Simulation summary

r2SCAN+rVV10 predicts that ScTa2S6 in No. 162 has a compression modulus of 43 GPa. DFT (r2SCAN) gives V3Ru3Os2CuGe in No. 160 a compression modulus of 280 GPa. r2SCAN+rVV10 gives AgAlO2 in Pna21 a compression modulus of 125 GPa. When Sc3C4 (P4/mnc) is measured, the bulk modulus is 144 GPa. DFT (r2SCAN) predicts that Sc3C4 in No. 83 has a compression modulus of 134 GPa. DFT (r2SCAN) gives Zr2BeBN in No. 194 a compression modulus of 213 GPa. DFT (r2SCAN) gives Zn9Ga4Te11 in No. 6 a compression modulus of 48 GPa. DFT (r2SCAN) predicts that Mg13GeO12 in R-3m has a compression modulus of 151 GPa. DFT (r2SCAN) predicts that Sc4Rh3Ir in No. 229 has a compression modulus of 158 GPa. DFT (r2SCAN) gives K2SnTe5 in No. 140 a compression modulus of 18 GPa. r2SCAN+rVV10 gives CsCuTeS3 in No. 198 a compression modulus of 13 GPa. r2SCAN+U predicts that CdZnMn2O4 in I-4 has a compression modulus of 123 GPa. r2SCAN+U gives Cu5Co4AlO10 in R-3m a compression modulus of 198 GPa. DFT (r2SCAN) gives Nb2MoGe2 in No. 127 a compression modulus of 198 GPa. DFT (r2SCAN) predicts that Al32O47 in No. 5 has a compression modulus of 250 GPa. DFT (r2SCAN) predicts that Mg3Pd5Cu in I4mm has a compression modulus of 123 GPa. r2SCAN+rVV10 gives HgPtO2 in No. 12 a compression modulus of 88 GPa.